crystal, symmetry, case, method, result, measured
magnesium germanium nitride (MgGeN2), P3m1, "(11-20) surface, 6.4 Å film", PBEsol, ionization potential 5.08 eV, -
GeSi7, R3, "neutral Ge vacancy, 32-atom cell", GFN1-xTB (tight binding), density of states within about 0.4 eV of the Fermi level 0.292 states/eV per atom, -
Sn2PtS3Se3, Cm, -, r²SCAN+rVV10, mean spacing of the layers 5.902 Å, -
AlIn3Sb2As2, Cmm2, -, PBEsol, mean distance from Sb to its 4 nearest neighbours 2.755 Å, -
MgCdZnO3, P21/m, "(100) surface, 11.0 Å film", SevenNet-l3i5+D3(BJ) (machine-learned potential), surface energy 1.98 J/m2, -
Cd3ZnSe4, Pmm2, -, PET-OMat-S+D3(BJ) (machine-learned potential), formation energy -0.57 eV/atom, -
Sc2Se2Te, I-4m2, "(100) surface, 4.1 Å film", PBE, electron affinity 4.34 eV, -
AlCu, -, "(001) slab, about 13 Å thick (on the ordered crystal's own axes)", PBE, work function 4.43 eV, -
SnGe3, Pmn21, "(100) surface, 8.4 Å film, hydrogen-capped", PET-OMat-S (machine-learned potential), surface energy relative to the bulk and H2 molecules 0.284 J/m², -
CoPt, -, "(001) slab, about 9 Å thick ({311} on the underlying cubic axes), with Ni for the outermost Pt", LDA, work function 4.79 eV, -
thortveitite (scandium pyrosilicate), C2/m, "(110) surface, 15.2 Å film", WC, theoretical band gap 4.04 eV, -
Pb2SSe, P2/m, "(110) surface, 11.0 Å film", PBE0@PBE, theoretical band gap 1.87 eV, "bulk PbS0.5Se0.5 (alloy, Fm-3m): band gap = 0.33 eV (300 K)"